Simulation summary

formula & symmetry & case & method & remark & top zone-centre optical mode [cm^-1] & measured \\
\hline
Bi3SbO2Te4 & Cm, no. 8 & - & GGA-PBEsol & without LO-TO splitting & 505 & - \\
chalcopyrite copper aluminium disulphide & - & biaxially strained by -3% in the (110) plane & PET-OMAD-S (machine-learned potential) & without LO-TO splitting & 451 & unstrained CuAlS2 (I-42d): highest zone-centre phonon = 446 cm⁻¹ (single crystal, 300 K, Raman scattering) \\